formula	space group	case	theory	remark	result	experiment
CaAl2Se4	I-4	-	PBEsol	-	G_VRH 15.55 GPa; E_VRH 39.55 GPa; elastic tensor component C11 74.74 GPa; elastic tensor component C12 17.03 GPa; elastic tensor component C13 20.92 GPa	-
TaRuAgNi	Pmmm	-	MACE-MPA-0 (machine-learned potential)	-	G_VRH 74.90 GPa; E_VRH 201.0 GPa; Poisson's ratio (Voigt–Reuss–Hill average) 0.342; longitudinal wave velocity of the polycrystalline aggregate 4.954 km/s; transverse elastic wave velocity in the polycrystal 2.429 km/s; Debye characteristic temperature from elastic data 331.8 K	-
Mg6ZnO7	R-3m	-	r2SCAN	-	average volume per atom 9.3 Å^3/atom	-
Mn3Pb	Cmcm	-	PBEsol	-	bulk modulus K 127 GPa	-
HfZrS3Se	Cm	-	LDA	-	calculated band-gap energy 0.68 eV	-
BeZn5SSe5	Pm	at 1 GPa	HSE06	-	calculated direct band gap 2.817 eV	-
RbCdAsBr3Cl3	P1	-	r2SCAN	-	effective mass of electrons 1.34 mₑ	-
rock-salt HfC	Fm-3m	+1% biaxial strain in the (111) plane	r2SCAN	-	density of states N(E) averaged over approximately EF ± 0.2 eV 0.122 states/eV per atom; E_strain 4.287 meV/atom; average in-plane stress (tensile positive) 5.442 GPa	-
Ni2In3	P-3m1	-	BEEF-vdW	-	average volume per atom 18.7 Å^3/atom	volume 17.65 Å³/atom (diffraction)
CdB2O4	Cccm	+1.6% uniaxial strain along [100]	r2SCAN	-	lattice parameter a 4.099 Å; unit-cell edge length b 8.039 Å; lattice parameter c 8.054 Å; density ρ 4.956 g/cm3; ⟨dNN⟩ 1.613 Å; shortest B–neighbor distance in the first coordination shell 1.471 Å	-
Mg3HgZn4S8	P3m1	-	r2SCAN	without LO-TO splitting	highest phonon wavenumber at q = 0 (without LO–TO splitting) 409 cm^-1	-
NbMo	Cmm2	-	r2SCAN	-	intrinsic resistivity at 300 K 7.3 μΩ-cm	-